DFT results

With DFT (r2SCAN), we obtain for SnGe in Pmma a volume per atom of 28.9 A^3/atom.
Calculations on HfVNb2N4 in P2/m (+0.8% biaxial strain in the (100) plane) with DFT (LDA) yield a volume per atom of 10.2 A^3/atom.
With vdW-DF-C09, we obtain for AlSbTe3 in R3m a volume per atom of 29.2 A^3/atom.
Calculations on ScAlN₂ in P3m1 (under biaxial strain of -1.5% in the (0001) plane) with DFT (r2SCAN) yield a volume per atom of 12.2 A^3/atom.
Calculations on ScYOsMg in F-43m with DFT (r2SCAN) yield a volume per atom of 20.3 A^3/atom.
With DFT (PBE), we obtain for Al₂AsSb in R3m a volume per atom of 26.8 A^3/atom.
With PBE+U, we obtain for PrSm₂NiO₆ in Cmc2₁ a volume per atom of 14.8 A^3/atom.
With DFT (PBE), we obtain for HgCuAs in P4/nmm a volume per atom of 19.0 A^3/atom.
With PET-MAD-S 1.6 (machine-learned potential), we obtain for SnGe7C4 in P3m1 a volume per atom of 15.9 A^3/atom.
Calculations on calcite (calcium carbonate) (at a pressure of 6 GPa) with RPBE yield a volume per atom of 12.2 A^3/atom. In the lab, CaCO3 (R-3c) at ambient pressure shows a volume of 12.24 Å³/atom (diffraction).
With DFT (LDA), we obtain for GaN in P63/mmc (at 3 GPa) a volume per atom of 13.5 A^3/atom. As measured, GaN (P63mc) at ambient pressure has a volume of 11.52 Å³/atom (diffraction).
Calculations on SnGeSi₂O₈ in C2/m with DFT (PBEsol) yield a volume per atom of 9.3 A^3/atom.
With DFT (r2SCAN), we obtain for lanthanum monogermanide in Pnma a volume per atom of 26.9 A^3/atom. Experimentally, LaGe (Cmcm) has a volume of 26.46 Å³/atom (diffraction).
With DFT (PBE), we obtain for Ga₆N₅P in Cm (under biaxial strain of +3% in the (001) plane) a volume per atom of 13.6 A^3/atom.
Calculations on CdZnO₂ in P-4m2 (ε_[100] = -1.5%, uniaxial) with CHGNet 0.3.0 (machine-learned potential) yield a volume per atom of 14.5 A^3/atom.
Calculations on Li3N in P6/mmm with MACE-MPA-0 (machine-learned potential) yield a volume per atom of 10.9 A^3/atom. Experiment gives it a volume of 11.36 Å³/atom (diffraction).
With vdW-DF-cx, we obtain for NbPBr in P-6m2 a volume per atom of 19.7 A^3/atom.
Calculations on FeCo₃ in P4/mmm with MEAM (force field) yield a volume per atom of 11.3 A^3/atom.
Calculations on B2 CoFe in Pm-3m with DFT (PBE) yield a volume per atom of 11.6 A^3/atom. As measured, it has a volume of 11.66 Å³/atom (diffraction).
Calculations on TiSi₅N₈ in I-4 (at a pressure of 9 GPa) with DFT (LDA) yield a volume per atom of 9.5 A^3/atom.
Calculations on gallium monoarsenide (under biaxial strain of +1% in the (110) plane) with DFT (PBE) yield a volume per atom of 24.3 A^3/atom. Experimentally, unstrained GaAs (F-43m) has a volume of 22.59 Å³/atom (diffraction).
Calculations on Ga₃PAs₂ in P3m1 with DFT (PBEsol) yield a volume per atom of 21.8 A^3/atom.
Calculations on beta-quartz silicon(IV) oxide with DFT (PBEsol) yield a volume per atom of 13.9 A^3/atom. Experimentally, it has a volume of 13.23 Å³/atom (diffraction).
Calculations on SnGe₂Si₃N₈ in Pm (under biaxial strain of +2.4% in the (010) plane) with DFT (r2SCAN) yield a volume per atom of 12.4 A^3/atom.